## P2-NaCoO2 in P63/mmc
r2SCAN+U results
⟨V_Bader⟩(Na): 7.5 Å³
⟨V_Bader⟩(Co): 7.4 Å³
⟨V_Bader⟩(O): 11.3 Å³

## Rh6Zn5Si in Immm
DFT (r2SCAN) results
V/N: 13.1 Å^3/atom

## Sr3IO6 in R-3
r2SCAN shifted to the HSE06 gap results
n(0): 1.95
high-frequency dielectric constant: 3.81
n(589 nm): 2.06
optical anisotropy Δn in the long-wavelength limit: 0.046
birefringence Δn at 589 nm: 0.079
threshold energy for direct absorption of 1 per micrometer: 2.41 eV

## CuIn2Se3S in P1
r2SCAN+rVV10 results
number of electrons in occupied 3d states per Cu atom: 9.6
centroid of the occupied Cu 3d PDOS (EF = 0): -2.04 eV
number of electrons in occupied 5s states per In atom: 1.0
centroid of the occupied In 5s PDOS (EF = 0): -6.06 eV
number of electrons in occupied 5p states per In atom: 1.6
number of electrons in occupied 4p states per Se atom: 4.5

## hafnium disulfide (HfS2) in P63/mmc
r2SCAN+rVV10 results
number of electrons in occupied 5d states per Hf atom: 2.6
number of electrons in occupied 3p states per S atom: 4.6
S 3p-band center vs. VBM (occupied states): -2.38 eV

## orthorhombic distrontium silicide
hybrid DFT (HSE06) results
theoretical VBM–CBM gap: 0.81 eV

## Sr2CaBi2 in P-3m1
r2SCAN+rVV10 results
hole effective mass mh* in the (001) plane: 1.6 m_e
c-axis hole effective mass: 0.11 m_e

## Sr2FeH6 in Fm-3m
DFT (r2SCAN) results
incompressibility: 55 GPa

## Nb6NiGa2 in P-62m
DFT (r2SCAN) results
V/N: 16.8 Å^3/atom

## Ba3Ge2B6O16 in P-1
DFT (r2SCAN) results
V/N: 11.9 Å^3/atom
experiment: volume 11.74 Å³/atom (293 K, diffraction)

## CaMn2O2(PO4)2 in Fddd
r2SCAN+U results
elastic constant C11: 284 GPa
elastic constant C12: 116 GPa
elastic constant C13: 88.7 GPa
elastic constant C22: 232 GPa
elastic constant C23: 63.8 GPa
elastic constant C33: 240 GPa

## Sr3In2Sn3 in Cmcm
DFT (r2SCAN) results
average net Bader charge per Sr atom: 1.34 e
average net Bader charge per In atom: -0.35 e
average net Bader charge per Sn atom: -1.11 e

## CaPd6Al4 in P-6m2
DFT (r2SCAN) results
incompressibility: 134 GPa

## antifluorite lithium telluride in Fm-3m
DFT (r2SCAN) results
elastic constant C11: 49.1 GPa
elastic constant C12: 15.6 GPa
elastic constant C44: 22.4 GPa

## YAsO3 in R-3
r2SCAN+rVV10 results
density of states effective mass for electrons: 4.4 m_e
effective density of states for electrons at T = 300 K: 2.3e+20 per cm³
ΔE to next CB: 0.21 eV
hole effective mass: 7.2 m_e
hole density-of-states effective mass: 18 m_e
NV (300 K): 1.9e+21 per cm³

## Sc5Ge2Bi2 in Cmce
DFT (r2SCAN) results
incompressibility: 73 GPa

## Ti2NbIr in Fm-3m
DFT (r2SCAN) results
lightness in the CIE L*a*b* color space: 80
CIE a*: -2
b*: -4
CIELAB chroma: 5

## Tb2Rh3Sn5 in Cmc21
DFT (r2SCAN) results
elastic shear modulus: 45.5 GPa
Young's modulus E: 120 GPa
negative ratio of transverse to axial strain: 0.32
density: 9.64 g/cm^3
modulus of hydrostatic compression: 110 GPa
universal elastic anisotropy index: 0.15

## Rb3FeS3 in P21/c
r2SCAN+rVV10 shifted to the HSE06 gap results
n(0): 1.99
high-frequency dielectric constant: 3.94
n(589 nm): 2.11
optical anisotropy Δn in the long-wavelength limit: 0.085
birefringence Δn at 589 nm: 0.124
Abbe coefficient: 8.3

## YAu8Zn2 in C2/m
DFT (r2SCAN) results
ε2^inter(0.5 eV): 87
ε2^inter(0.75 eV): 57
ε2^inter(1 eV): 51
ε2^inter(1.25 eV): 48
ε2^inter(1.5 eV): 41
ε2^inter(2 eV): 21

## Mg6InGa6 in Immm
DFT (r2SCAN) results
elastic constant C11: 67.6 GPa
elastic constant C12: 46.0 GPa
elastic constant C13: 41.8 GPa
elastic constant C22: 69.7 GPa
elastic constant C23: 41.3 GPa
elastic constant C33: 70.9 GPa

## AgHI in C2/m
r2SCAN shifted to the HSE06 gap with spin–orbit coupling results
nb(589 nm): 2.10
refractive index at 589 nm nearly parallel to a*: 2.11
refractive index at 589 nm at 4° to the c axis: 2.18

## Cu6TiGeS8 in F-43m
DFT (r2SCAN) results
lightness in the CIE L*a*b* color space: 60
CIE a*: 0.00
b*: -9
CIELAB chroma: 9

## Ba3Mg8Ag3 in Immm
DFT (r2SCAN) results
ε2^inter(0.5 eV): 88
ε2^inter(0.75 eV): 52
ε2^inter(1 eV): 37
ε2^inter(1.25 eV): 29
ε2^inter(1.5 eV): 18
ε2^inter(2 eV): 9.0

## Li4PbCu3F12 in Im-3
r2SCAN shifted to the HSE06 gap results
threshold energy for direct absorption of 10 per micrometer: 7.19 eV
direct optical absorption coefficient α at λ = 589 nm: 0.00 per μm
photovoltaic efficiency limit of a 0.5 μm film from direct optical transitions: 0.0 %

## ZrTa2N in P4/nmm
DFT (r2SCAN) results
abs. cross section per particle volume (small sphere in water, 400–700 nm): 20 μm²/μm³
abs. cross section per particle volume (small sphere in water, 700–1350 nm): 4.2 μm²/μm³

## V4Ru4Rh5 in I4/m
DFT (r2SCAN) results
main component Vzz of the EFG tensor at V: -0.80 ×10²¹ V/m²
electric field gradient asymmetry η at the vanadium nucleus: 0.34
modulus of the vanadium nuclear quadrupole coupling e²Qq/h: 1.00 MHz
highest NQR transition frequency for V: 0.213 MHz
main component Vzz of the EFG tensor at Ru: -2.07 ×10²¹ V/m²
electric field gradient asymmetry η at the ruthenium nucleus: 0.94

## Tl2F5 in C2/c
hybrid DFT (HSE06) results
theoretical fundamental gap including spin–orbit effects: 0.00 eV

## Mg5PdAl in P4/mmm
DFT (r2SCAN) results
DOS(EF): 0.34 per eV per atom

## VFeZn in I4mm
DFT (r2SCAN) results
V–Fe nearest-neighbor distance: 2.51 Å
Fe–Zn nearest-neighbor distance: 2.60 Å

## K2Np2HfSe6 in C2/m
r2SCAN+rVV10 results
average electron effective mass: 0.45 m_e

## NiV(BO3)2 in P-1
r2SCAN+U results
average net Bader charge per Ni atom: 1.41 e
average net Bader charge per V atom: 2.29 e
average net Bader charge per B atom: 2.43 e
average net Bader charge per O atom: -1.43 e